First-principles data

| compound | symmetry | experimental value | functional | remark | result |
|---|---|---|---|---|---|
| NaCl-type tin monophosphide | - | - | r2SCAN | - | ν$_{VRH}$ 0.289; longitudinal sound velocity v$_l$ (polycrystalline) 4.832 km s⁻¹; aggregate shear-wave velocity V$_S$ 2.631 km s⁻¹; Debye temperature from elastic wave velocities 314.8 K |
| Mg3La | Fm-3m | - | r2SCAN | - | ν$_{VRH}$ 0.203; longitudinal sound velocity v$_l$ (polycrystalline) 4.798 km s⁻¹; aggregate shear-wave velocity V$_S$ 2.928 km s⁻¹; Debye temperature from elastic wave velocities 324.0 K |
| bcc sodium | - | Poisson's ratio 0.342 (bcc) | PBE | - | ν$_{VRH}$ 0.301 |
| zinc-blende germanium carbide | - | - | PBE | doubtful | ν$_{VRH}$ 0.176 |
| Zn4TeSe3 | P-43m | - | PBE | - | ν$_{VRH}$ 0.290; longitudinal sound velocity v$_l$ (polycrystalline) 4.073 km s⁻¹; aggregate shear-wave velocity V$_S$ 2.214 km s⁻¹; Debye temperature from elastic wave velocities 251.2 K |
| antiperovskite Ca$_3$NBi | Pm$\bar{3}$m, no. 221 | - | r²SCAN+rVV10 | - | ν$_{VRH}$ 0.162; longitudinal sound velocity v$_l$ (polycrystalline) 5.233 km s⁻¹; aggregate shear-wave velocity V$_S$ 3.324 km s⁻¹; Debye temperature from elastic wave velocities 381.0 K |
| Na$_2$SbNbO$_6$ | Fm$\bar{3}$m, no. 225 | - | SevenNet-0 (machine-learned potential) | - | ν$_{VRH}$ 0.260; longitudinal sound velocity v$_l$ (polycrystalline) 7.956 km s⁻¹; aggregate shear-wave velocity V$_S$ 4.532 km s⁻¹; Debye temperature from elastic wave velocities 643.2 K |
| ordered Si$_{0.125}$Ge$_{0.875}$ | P$\bar{4}$3m, no. 215 | - | PBE | doubtful | ν$_{VRH}$ 0.179 |
| rock-salt ScN | Fm-3m | Debye temperature 721 K | PBE | - | ν$_{VRH}$ 0.192; longitudinal sound velocity v$_l$ (polycrystalline) 9.763 km s⁻¹; aggregate shear-wave velocity V$_S$ 6.031 km s⁻¹; Debye temperature from elastic wave velocities 877.4 K |
| AsBr3Sr3 | Pm-3m, #221 | - | r2SCAN | - | ν$_{VRH}$ 0.235; longitudinal sound velocity v$_l$ (polycrystalline) 3.925 km s⁻¹; aggregate shear-wave velocity V$_S$ 2.309 km s⁻¹; Debye temperature from elastic wave velocities 232.9 K |
| ordered Sn$_{0.5}$Ge$_{0.25}$Si$_{0.25}$O$_2$ | C2, no. 5 | - | PBEsol | doubtful: two programs disagree under PBEsol | ν$_{VRH}$ 0.007 |
| In3GaSb4 | P-43m | - | r2SCAN | - | ν$_{VRH}$ 0.266; Vickers hardness (empirical model) 3.534 GPa; longitudinal sound velocity v$_l$ (polycrystalline) 3.628 km s⁻¹; aggregate shear-wave velocity V$_S$ 2.049 km s⁻¹; Debye temperature from elastic wave velocities 210.3 K |
| aluminum nitride | F$\bar{4}$3m, no. 216 | AlN (P63mc): longitudinal speed of sound 10400 m/s, or 10.4 km/s (single crystal, thickness extensional mode), transverse speed of sound 6.4 km/s (from the single-crystal elastic constants); AlN (hexagonal, P63mc): Poisson's ratio 0.25 (ceramic); AlN (wurtzite, P63mc): Debye temperature 950 K (0 K, calorimetric) | PBEsol+D3 | - | ν$_{VRH}$ 0.255; longitudinal sound velocity v$_l$ (polycrystalline) 10.50 km s⁻¹; aggregate shear-wave velocity V$_S$ 6.021 km s⁻¹; Debye temperature from elastic wave velocities 911.5 K |
| A15 Nb$_3$Sb | - | Debye temperature 345 K (by calorimetry) | r2SCAN | - | ν$_{VRH}$ 0.293; longitudinal sound velocity v$_l$ (polycrystalline) 5.729 km s⁻¹; aggregate shear-wave velocity V$_S$ 3.102 km s⁻¹; Debye temperature from elastic wave velocities 390.3 K |
| AgSe$_3$ | Im$\bar{3}$m, no. 229 | - | PET-OMAD-S (machine-learned potential) | - | ν$_{VRH}$ 0.376; longitudinal sound velocity v$_l$ (polycrystalline) 3.718 km s⁻¹; aggregate shear-wave velocity V$_S$ 1.660 km s⁻¹; Debye temperature from elastic wave velocities 204.1 K |
| Zn$_2$AlCr$_3$S$_8$ | R$\bar{3}$m, no. 166 | - | PBE | - | ν$_{VRH}$ 0.286; longitudinal sound velocity v$_l$ (polycrystalline) 6.235 km s⁻¹; aggregate shear-wave velocity V$_S$ 3.411 km s⁻¹; Debye temperature from elastic wave velocities 431.4 K |